Simulation summary

| Formula | Symmetry | Theory | Result | experiment |
|---|---|---|---|---|
| SrPbSn<sub>2</sub> | R-3m | isotropic Eliashberg theory in r²SCAN | superconducting critical temperature T<sub>c</sub> from the isotropic Eliashberg equations 3.3 K | - |
| CdTiO3 | Pna21 | r²SCANh | volume per atom 10.9 Å³/atom | volume = 11.03 Å³/atom (diffraction) |